crystal  symmetry  theory  remark  computed E_gap [eV]  expt.
BiSnSe  R3m  HSE06 hybrid DFT  -  0.00  -
monoclinic IrH7F12  C2/m, No. 12  HSE06 hybrid DFT  -  2.04  -
trigonal ordered ZnSe0.5S0.5  P3m1, No. 156  HSE06 hybrid DFT  -  2.66  -
rhombohedral BaAuAl2  R-3m, No. 166  r2SCAN meta-GGA  -  0.00  -
SrCa4P8  C2/m  GW (G0W0 from r2SCAN)  -  2.16  -
rhombohedral BeTe  R-3m, No. 166  HSE06 hybrid DFT  -  2.54  BeTe (zincblende, F-43m): band gap 2.7 eV
monoclinic Na3Li2TcO6  C2/m, No. 12  r2SCAN meta-GGA  -  1.74  -
tetragonal BaTa2O6  P4/mmm, No. 123  HSE06 hybrid DFT  -  3.66  BaTa2O6 (orthorhombic): band gap 4.1 eV
Rb3Hg2F9  P-3m1  HSE06 hybrid DFT  -  0.47  -
monoclinic FeF3  C2/m, No. 12  r2SCAN+U+rVV10  -  3.79  -
monoclinic C7H12Cl6N6O6  C2, No. 5  HSE06 hybrid DFT  -  5.45  -
SnSe  P63/mmc  HSE06 hybrid DFT  -  0.00  SnSe (Pnma): band gap 0.88 eV (polycrystal, 95% dense, UV-Vis-NIR reflectance)
BaLuCuTe2Se  Cmcm  r2SCAN+rVV10  -  0.79  -
B2S3  P21/c  HSE06 hybrid DFT  -  2.87  B2S3 (phase not stated): band gap 3.7 eV
monoclinic Ca2ZnP2  P21/c, No. 14  HSE06 hybrid DFT  -  1.94  -
BaMg2Al  Cmcm  r2SCAN meta-GGA  -  0.00  -
orthorhombic Ho3GaS6  Cmc21, No. 36  HSE06 hybrid DFT  4f levels left out  3.06  band gap 3.03 eV (powder, optical absorption edge)
tetragonal Mn2WGe  I4/mmm, No. 139  r2SCAN meta-GGA  -  0.00  -
trigonal Pb2TeBr2  P-3m1, No. 164  HSE06 hybrid DFT  -  2.24  -
Nb2Mo3  I4/mmm  r2SCAN meta-GGA  -  0.00  -
monoclinic NpV2O6  C2/m, No. 12  r2SCAN+U  -  0.70  -
Rb2NaAmF6  I4/m  r2SCAN meta-GGA  -  0.78  -
monoclinic Ba6PdP2N  P21/c, No. 14  HSE06 hybrid DFT  -  0.00  -
monoclinic Ca3Pd2Ag4  C2/m, No. 12  r2SCAN meta-GGA  -  0.00  -
monoclinic BaCuSnSe3  P21/m, No. 11  HSE06 hybrid DFT  -  0.00  -
rhombohedral TlRh(CO3)2  R-3, No. 148  HSE06 hybrid DFT  -  3.58  -
triclinic Ag3SbF12  P-1, No. 2  HSE06 hybrid DFT  -  1.58  -
monoclinic Rb3PuO4(OH)2·H2O  P21/c, No. 14  r2SCAN meta-GGA  -  2.36  -
tetragonal Sr2NiIr3Sn4  P-4m2, No. 115  r2SCAN meta-GGA  -  0.00  -
cubic RbK2CrH6  Fm-3m, No. 225  HSE06 hybrid DFT  -  4.77  -
tetragonal TiNi14Sn  P4/mmm, No. 123  HSE06 hybrid DFT  -  0.00  -
orthorhombic Y3SnS2  Immm, No. 71  r2SCAN meta-GGA  -  0.00  -